Computed values

Task: estimate the r2SCAN+rVV10 result for Pb₂AlNbO₆ in #25.
Answer: calculated band gap 1.9 eV

Q: What does HSE12s give for MgAl₈ in #139?
A: The calculated band gap is 0.0 eV.

Q: What does DD-RSH-CAM give for ordered Cd₀.₄Hg₀.₄Zn₀.₂S in #160 (-0.75% biaxial strain in the (0001) plane)?
A: The calculated band gap is 1.4 eV.

Q: What does HISS give for VPt3 in Pm-3m (-1.5% uniaxial strain along [001])?
A: The calculated band gap is 0.0 eV.

Experiment gives La2Se3 (I-43d) a band gap of 2.3 eV.
Q: What does GGA-PBEsol give for La₂Se₃ in #62?
A: The calculated band gap is 0.6 eV.

Task: estimate the HSE result for LaZr3 in P4/mmm.
Answer: calculated band gap 0.0 eV

Task: estimate the r²SCAN result for Sc₂NiIn in #123.
Answer: calculated band gap 0.0 eV

Task: estimate the HISS result for TiTaGaC in P-3m1 (-1.5% biaxial strain in the (0001) plane).
Answer: calculated band gap 0.0 eV

Q: What does HISS give for SrPb₄Se₂S₃ in #71?
A: The calculated band gap is 1.6 eV.

Measurements on unstrained CdS (P63mc) find a band gap of 2.42 eV (bulk).
Task: estimate the HSE result for wurtzite CdS in #186 (-1.5% uniaxial strain along [1-100]).
Answer: calculated band gap 2.1 eV

In the lab, TiTe2 (P-3m1) shows a band gap of 0 eV (metallic, no gap).
Q: What does PBEsol+DMFT give for CdI2-type TiTe₂?
A: The calculated band gap is 0.0 eV.

Task: estimate the BEEF-vdW result for VPtGa in #189.
Answer: calculated band gap 0.0 eV

Q: What does M06-SX give for Cd2SeO in P-4m2?
A: The calculated band gap is 0.5 eV.

Task: estimate the HSEsol result for In2GaTe2Se in P-3m1 (+3% biaxial strain in the (11-20) plane, other dimensions held).
Answer: calculated band gap 0.0 eV

Task: estimate the r²SCAN result for Zr2PtSi2 in Immm.
Answer: calculated band gap 0.0 eV

Q: What does HSE give for Ca₂MgS₃ in #9?
A: The calculated band gap is 4.5 eV.

Q: What does HSE06+D3(BJ) give for ZrPt₂Se₆ in #164?
A: The calculated band gap is 0.0 eV.

Task: estimate the GGA-PBEsol result for ZnAlSiN3 in P21.
Answer: calculated band gap 3.5 eV

Task: estimate the HSE result for Mn₂OSe in #43.
Answer: calculated band gap 2.4 eV

Task: estimate the GGA-PBEsol result for AlB₂P₂As in #44 (+1% biaxial strain in the (100) plane, other dimensions held) (remark: doubtful: the gap is so narrow that the bands may be crossed or inverted).
Answer: calculated band gap 0.1 eV

Task: estimate the HSE06+D3(BJ) result for VSnS₂Se₂ in #164 (-1% biaxial strain in the (0001) plane) (remark: doubtful).
Answer: calculated band gap 0.3 eV

Task: estimate the HISS result for KLiO in #216.
Answer: calculated band gap 4.6 eV

Task: estimate the r2SCAN+D3(BJ) result for InAl₂N₃ in #44.
Answer: calculated band gap 2.2 eV

Task: estimate the r2SCAN+SOC result for Zn₂ZrN₂ in #164 (on the lattice of Mg2ZrN2).
Answer: calculated band gap 0.0 eV

Q: What does r²SCAN give for PtGeSTe in #12?
A: The calculated band gap is 0.0 eV.

Task: estimate the HSE result for Cu₅Ga in #65 (+2% biaxial strain in the (001) plane).
Answer: calculated band gap 0.0 eV

Task: estimate the DD-r2SCANH result for PbHgSe₂ in #160.
Answer: calculated band gap 1.1 eV

Task: estimate the HSE result for BaCa₂SeO₆ in #148.
Answer: calculated band gap 4.6 eV

Q: What does r²SCAN give for ScNb4Cu in P4/mmm (on the lattice of ScZr4Cu)?
A: The calculated band gap is 0.0 eV.

Task: estimate the rVV10 result for CaCuPtSi₂ in #119.
Answer: calculated band gap 0.0 eV

Q: What does HSE give for InGa₂Al₃As₄Sb₂ in #8 (+1.5% uniaxial strain along [100])?
A: The calculated band gap is 0.8 eV.

Task: estimate the HISS result for AuAgSn₄ in #123.
Answer: calculated band gap 0.0 eV